{"compound": "δ-AuSn", "space_group": "P63/mmc", "method": "PBEsol", "volume [Å³ per atom]": 22.6, "lab value": "volume = 22.35 Å³/atom (diffraction)"}
{"compound": "hexagonal ordered Zr0.5Ti0.5Al3", "space_group": "P-6m2", "method": "r2SCAN", "energy of formation [eV per atom]": -0.38}